First-principles data

In3Y2N5 in No. 4 by r2SCAN meta-GGA => volume per atom 16.5 Å³/atom
NiNb4Si in No. 124 by DFT (PBE) => volume per atom 16.1 Å³/atom
Sn2InAgS6 in No. 12 by r2SCAN meta-GGA => volume per atom 23.3 Å³/atom
InAu6Dy in No. 25, nonmagnetic calculation by DFT (PBE) => volume per atom 19.5 Å³/atom
TlFeO2 in I-42d by HSE06 hybrid DFT => volume per atom 16.7 Å³/atom
GaSc4As in No. 97 by r2SCAN meta-GGA => volume per atom 21.0 Å³/atom
UFeSi2 in P21/m by DFT (PBE) => volume per atom 15.9 Å³/atom
KCoS2 in C2/c by r2SCAN meta-GGA => volume per atom 23.9 Å³/atom
bcc Sr by r2SCAN meta-GGA => volume per atom 55.6 Å³/atom [experiment: Sr (Fm-3m): volume = 56.32 Å³/atom (diffraction)]
CrRb2Cl4 in No. 139 by r2SCAN meta-GGA => volume per atom 28.8 Å³/atom [experiment: volume = 29.78 Å³/atom (diffraction)]
MgBe2AlP3O12 in No. 5 by HSE06 hybrid DFT => volume per atom 12.0 Å³/atom
WCrN2 in No. 63 by r2SCAN meta-GGA => volume per atom 10.2 Å³/atom